Calculated properties

* silver indium bismuth iodide AgIn2BiI6 (R3, rhombohedral): PET-MAD-S 1.6 (machine-learned potential) volume 42 Å³/atom
* scandium cobalt silicide ScCoSi (P4/nmm, tetragonal): r²SCAN volume 15 Å³/atom
* P-AlTi3C, +2.4% equibiaxial strain in (001): LDA volume 14 Å³/atom
* copper mercury titanium telluride Cu2HgTiTe4 (I-42m, tetragonal): LDA volume 28 Å³/atom
* PbSiGe6 (I-4, tetragonal), +2% equibiaxial strain in (001): GFN1-xTB (tight binding) volume 26 Å³/atom
* AgCdPO4 (I-4, tetragonal): GGA-PBEsol volume 16 Å³/atom
* barium palladium aluminum silicide BaPdAlSi2 (I4mm, tetragonal): SevenNet-l3i5 (machine-learned potential) volume 21 Å³/atom
* HfGaAs (P4/nmm): LDA volume 18 Å³/atom
* Zr-Rh-In compound Zr3Rh2In3 (P-62m, hexagonal): GGA-PBEsol volume 20 Å³/atom
* GeSi2 (P3m1, trigonal), -2.4% [0001] uniaxial strain: MS1 volume 21 Å³/atom
* W-Ta compound W3Ta (Pmm2, orthorhombic): r²SCAN+rVV10+SOC volume 17 Å³/atom
* beryllium palladium oxide Be2PdO4 (Cmmm, orthorhombic): SevenNet-l3i5 (machine-learned potential) volume 9 Å³/atom
* Rh2O3(II)-type In2O3: PET-OMat-S (machine-learned potential) volume 13 Å³/atom; vs experiment: In2O3 (R-3c): volume = 12.61 Å³/atom (diffraction)
* Ge5C (P3m1, trigonal): GGA-PBEsol volume 19 Å³/atom
* Pb3MgS3Se (R3m): PET-MAD-S 1.6 (machine-learned potential) volume 25 Å³/atom
* Zr-Pt-Cu compound Zr6PtCu (Pm-3, cubic): r²SCAN volume 20 Å³/atom
* SnThK2Se3S (Pm, monoclinic): PET-MAD-S 1.6+D3(BJ) (machine-learned potential) volume 30 Å³/atom
* cobalt nickel germanide Co2NiGe2 (R3m, rhombohedral): optPBE-vdW volume 12 Å³/atom
* iridium ruthenium germanide IrRuGe (P-62m, hexagonal): HSE volume 14 Å³/atom
* Mo-Ru-Ir-Al compound Mo2Ru4IrAl (R-3m, rhombohedral): GGA-PBEsol volume 14 Å³/atom
* GaIn3Sb3As (Pmm2): PET-MAD-S 1.6 (machine-learned potential) volume 32 Å³/atom
* niobium titanium carbide NbTiC2 (Pmmn, orthorhombic): HSE volume 11 Å³/atom
* Cd2Ge2PSbAs2 (C2, monoclinic): HSE volume 26 Å³/atom
* delafossite AlAgO2 (R-3m, rhombohedral), pressure: 1.5 GPa: HSE12 volume 11 Å³/atom; vs experiment: AlAgO2 (P63/mmc) at ambient pressure: volume = 11.09 Å³/atom (diffraction)
* HfS3 (P21/m), -3% uniaxial strain along [010]: rev-vdW-DF2 volume 20 Å³/atom
* aluminum niobium oxide AlNbO4 (P2_1/c, monoclinic): AM05 volume 11 Å³/atom
* strontium calcium selenide Sr2CaSe3 (P-3m1, trigonal): HSE volume 29 Å³/atom
* lanthanum titanium tin carbide LaTi2SnC (P4/mmm, tetragonal): PET-OMat-S (machine-learned potential) volume 20 Å³/atom
* GaSCl (P2_1/m, monoclinic): rVV10 volume 24 Å³/atom
* barium lanthanum nickel antimonide BaLaNi2Sb2 (P-3m1, trigonal): GGA-PBEsol volume 25 Å³/atom
* BeCaSi2N4 (I-4, tetragonal): r²SCAN+D4 volume 10 Å³/atom
* Cs3RbAs4H4 (P1): HSE volume 30 Å³/atom